Computed values

Compound  Space group  System  Theory  Remark  Result  experimental value
AlGa<sub>2</sub>B<sub>2</sub>As<sub>5</sub>  R3m  -  PET-OMAD-S (machine-learned potential)  -  elastic constant C44 41.61 GPa; Poisson's ratio (Hill average) 0.259; Vickers hardness (empirical estimate) 7.229 GPa; longitudinal speed of sound in a polycrystal 5.464 km/s; transverse speed of sound in a polycrystal 3.114 km/s; elastic Debye temperature 386.7 K  -
B2C8CuN8  -  neutral vacant C site (Va_C) (site 1 of 3) in a sheet, supercell size: 19 atoms, reference: pure elements  r2SCAN meta-GGA  -  formation energy 2.22 eV  -
InGaAl2B2Sb6  C2  -  DFT (PBEsol)  -  shear modulus (Hill average) 31.51 GPa; Young's modulus (Hill average) 80.65 GPa; highest zone-centre vibration of the computed cell 485.2 cm⁻¹; energy of mixing from InAlBSb3 and GaAlBSb3 in the Imm2 structure 3.732 meV/atom; Poisson's ratio (Hill average) 0.280; Vickers hardness (empirical estimate) 4.757 GPa  -
Cu<sub>4</sub>AgTi  F-43m  neutral silver-on-copper antisite defect, 24-atom simulation cell  optB86b-vdW  -  density of states within about 0.4 eV of the Fermi level 0.621 states/eV per atom  -
GaZn<sub>2</sub>Ir<sub>4</sub>Ti  P4/mmm  neutral vacant titanium site, 32-atom simulation cell  r²SCAN+SOC  -  density of states within about 0.4 eV of the Fermi level 0.372 states/eV per atom  -
TiNi2CuAl2  Amm2  (010) surface, 8.5 Å film  DFT (PBEsol)  -  density of states within about 0.2 eV of the Fermi level 0.676 states/eV per atom  -
GaAl2AsSb2  I-4m2  (100) surface, 6.4 Å film  TASK  -  ionization energy 4.99 eV  -
Cu<sub>2</sub>AuSiS<sub>4</sub>  I-42m  -  DFT (PBEsol)  -  lowest optical phonon at the zone centre (negative if imaginary) 45.15 cm⁻¹  -
Fe<sub>8</sub>Sc<sub>3</sub>Mg  R3m  neutral vacant iron site (site 3 of 4), relative to the pure elements, supercell of 36 atoms  r2SCAN meta-GGA  doubtful: it includes the strain energy of another functional's geometry  formation energy 2.02 eV  -
Al<sub>4</sub>Co<sub>3</sub>  R3m  (11-20) slab, film thickness 5.4 Å  HSE06 hybrid DFT  -  computed band gap 0.00 eV  -
Co<sub>2</sub>Mn<sub>3</sub>  C2/c  (001) slab, film thickness 5.8 Å  DFT (PBEsol)  doubtful  work function 4.61 eV  -
BiSrO<sub>3</sub>  R-3  -  r2SCAN meta-GGA  -  volume 15.8 Å³ per atom  BiSrO3 (P21/c): volume 15.38 Å³/atom (diffraction)
NaAlF4  Cmcm  (110) surface, 3.5 Å film  vdW-DF2  doubtful: it includes the strain energy of another functional's geometry  surface energy 0.54 J/m²  -
AlAg<sub>2</sub>  C2/m  (100) slab, film thickness 19.8 Å  OFR2  doubtful: it includes the strain energy of another functional's geometry  surface energy 1.11 J/m²  -
monoclinic NbAlO<sub>4</sub>  -  -  DD-PBE0  -  computed widest gap near the Fermi level 6.068 eV; computed gap between filled and empty levels 6.068 eV  -
AlLaGe  -  (110) thin film, ≈8 Å thick, Al → Zn substitution at the outermost Al sites  vdW-DF-cx  -  work function 3.01 eV  -
anticotunnite Mg<sub>2</sub>Si  -  copper incorporated on the magnesium sublattice (12-fold site), substituted fraction x = 1/16  optB86b-vdW  -  density of states within about 0.4 eV of the Fermi level 0.252 states/eV per atom  -
ZrSrGe<sub>2</sub>O<sub>7</sub>  C2  aluminum incorporated on the germanium sublattice, substituted fraction x = 1/6  r2SCAN meta-GGA  -  net spin moment of the cell 1 μB; largest spin moment on one atom 0.665 μB  -
Zr8CN2  C2/m  (010) surface, 7.7 Å film  DFT (PBEsol)  -  work function 3.10 eV  -
MgScSe2  R3m  P substituting for Se (site 1 of 2), 1 in 14  BEEF-vdW  doubtful: it includes the strain energy of another functional's geometry  substitution energy 0.46 eV  -
In6PAs5  Cm  -  SevenNet-0 (machine-learned potential)  -  bulk modulus 43 GPa  -
SnCu<sub>2</sub>Sc<sub>2</sub>  Cmmm  (110) slab, film thickness 11.8 Å  HSE06 hybrid DFT  -  work function 3.32 eV  -
CuLuSi  P6<sub>3</sub>/mmc  (11-20) slab, film thickness 8.1 Å  r2SCAN meta-GGA  -  surface energy 1.81 J/m²  -
Mo<sub>2</sub>W<sub>3</sub>Ta<sub>2</sub>  C2/m  -  r2SCAN meta-GGA  -  density of states within about 0.4 eV of the Fermi level 0.436 states/eV per atom  -
AmOCl  P4/nmm  neutral lithium interstitial, 24-atom simulation cell  r2SCAN meta-GGA  doubtful  density of states within about 0.4 eV of the Fermi level 0.744 states/eV per atom; spin polarisation near the Fermi level 100 %  -
Zr<sub>2</sub>MnIn<sub>2</sub>S<sub>6</sub>  C2/m  (010) slab, film thickness 5.4 Å  HISS  not the ground state; doubtful  electron affinity 4.51 eV  -
Ge<sub>4</sub>SSe<sub>3</sub>  P2<sub>1</sub>  antimony incorporated on the germanium sublattice (site 4 of 4), substituted fraction x = 1/16  rVV10  -  substitution energy 0.79 eV  -
Ag3O4  P21/c  (010) surface, 13.8 Å film  DFT-LDA  -  density of states within about 0.2 eV of the Fermi level 0.563 states/eV per atom  -
Pd<sub>2</sub>Co<sub>3</sub>  P-6m2  -  DFT (PBEsol)  -  density of states within about 0.4 eV of the Fermi level 1.078 states/eV per atom; spin polarisation near the Fermi level -55.98 %; largest spin moment on one atom 2.025 μB  -
AgFr<sub>2</sub>F<sub>6</sub>  Fm-3m  zinc incorporated on the silver sublattice, substituted fraction x = 1/4  r²SCAN+rVV10  doubtful: a missing or small moment may come from starting with too little spin, or none  density of states within about 0.4 eV of the Fermi level 0.576 states/eV per atom  -
HgCd<sub>5</sub>S<sub>3</sub>Te<sub>3</sub>  Cm  -  optPBE-vdW  doubtful: the gap is so narrow that the bands may be inverted  hole mass (harmonic mean over directions) 0.115 m_e  -
Al<sub>2</sub>SiSe  I-42d  -  MS-PBEl  -  computed smallest direct gap 1.670 eV  -